Calculated properties

tetragonal TbCsTe4 (#125) by r²SCAN -> a-axis lattice thermal conductivity at 300 K (r2SCAN, phonon BTE) 1.24 W/mK, component of the lattice thermal conductivity tensor along b at 300 K (DFT-r2SCAN, BTE) 1.24 W/mK, κL along c at 300 K (r2SCAN-BTE) 0.46 W/mK, MFP below which phonons contribute 50% of κ_lat at 300 K (r²SCAN, BTE) 19.6 nm, isotopically pure average lattice thermal conductivity at 300 K (r2SCAN, BTE) 0.99 W/mK, 4-phonon to total scattering rate ratio for heat-carrying modes (phonon BTE, r2SCAN, 300 K) 7.2 %
Sc2TiO5 (Cmcm) by a learned potential, harmonic, on a structure that the potential relaxed and DFT didn't -> lowest Γ-point optical phonon frequency from a machine-learned potential (negative if imaginary) 116 cm⁻¹, ω_max(Γ) (MLIP, no LO-TO splitting) 808 cm⁻¹, lowest vibrational wavenumber among modes that double the unit cell (machine-learned force field, negative when imaginary) 66 cm⁻¹, largest imaginary phonon frequency from a machine-learning potential (given as negative, 0 if none) 0 cm⁻¹, upper limit of the phonon spectrum predicted by an ML potential 911 cm⁻¹, first moment of the normalised phonon DOS from a machine-learned potential 397 cm⁻¹
monoclinic MnK3O3 (#14) by Boltzmann equation in r2SCAN -> wave-like tunneling fraction of the lattice thermal conductivity at 300 K from the Boltzmann transport equation with r2SCAN 23.90 %, average frequency-normalised phonon broadening at 300 K at the r2SCAN level 3.9 %
cubic BiNiHf (#216) by r²SCAN -> spectral bandwidth of optical hyperbolicity 0.00 eV, C* 6, L* value 71.1, a* -4, yellowness (b*) -5, lowest plasma energy ħω_p over all polarisations 4.41 eV
δ-SnAu (#194) by LDA -> total magnetic moment per atom 0.00 μB/atom
hexagonal Ir3TmB2 (#191) by r²SCAN (remark: 4f moments left out) -> total magnetic moment per atom 0.00 μB/atom
cubic GeV2O7 (#205) by r2SCAN with the gap of HSE06, with independent particles -> imaginary refractive index k of the film at 248 nm 0.82, n (film, λ = 248 nm) 2.68
hexagonal ordered InSe0.75S0.25 (#186), (11-20) slab by r2SCAN+rVV10 -> surface formation energy 0.77 J/m^2
cubic Mn2ZnTe4 (#227) by r2SCAN+DMFT at 600 K with no U on the anions and a fixed double counting, paramagnetic, from the conductivity under 0.5 eV -> DMFT plasma energy from the partial conductivity sum rule with a cutoff of 0.5 eV 2.87 eV
tetragonal In3CuSb2Se2 (#115) by r²SCAN -> total magnetic moment per atom 0.00 μB/atom
UNbC2 (R-3m) by r²SCAN -> formation energy per atom -0.55 eV per atom
tetragonal Si2BP (#122) by HSE06 -> minimum vertical separation between the two lowest conduction bands near the CBM (HSE06, up to 5 eV) 0.00 eV
monoclinic Y4C7 (#14) by HSE06 -> calculated bandgap energy 1.18 eV
monoclinic mercurous tungstate (Hg2WO4) (#15) by r2SCANh -> calculated smallest direct gap 2.96 eV, calculated Eg^SOC 2.81 eV, density 9.44 g/cm³, E_hull (compound itself excluded from the hull) -35 meV per atom
tetragonal Ti2MgO4 (#88) by r2SCAN+U -> bulk modulus 163 GPa
tetragonal NiHf4As (#97), gap: HSE06 by an index that was given by hand (remark: with an index that was given by hand) -> mask ΔBF between two pitches 11.4 nm, layer thickness d (OD = 3, λ = 193 nm) 62 nm, dense-line contrast of the mask 94.0 %, n (film, λ = 193 nm) 1.19, imaginary refractive index k of the film at 193 nm 1.81
struvite-type TlMgAsO4·6H2O by r2SCAN+rVV10 -> formation energy per atom -1.30 eV per atom
triclinic Mo2La3O10 (#1) by r2SCAN+U -> mean atomic volume 14.4 Å3/atom
hexagonal Al3PtY3Ge2 (#189) by r²SCAN -> bulk modulus 98 GPa
CsTiVF6 (Imma) by r2SCAN+U -> density 3.87 g/cm³, E_hull (compound itself excluded from the hull) -6 meV per atom
tetragonal FeCuSr2O3S (#129), (203) slab by r²SCAN -> surface formation energy 0.87 J/m^2
cubic perovskite NbBaO3, (211) slab by r²SCAN -> work function Φ 2.55 eV
orthorhombic Cu4Tm3Ge4 (#71) by r²SCAN -> mean atomic volume 16.9 Å3/atom [experiment: volume 17.05 Å³/atom (diffraction)]
rhombohedral InZnAsSe (#160) by strained cells' levels (r2SCAN, without spin-orbit coupling) -> DP constant for holes 3.0 eV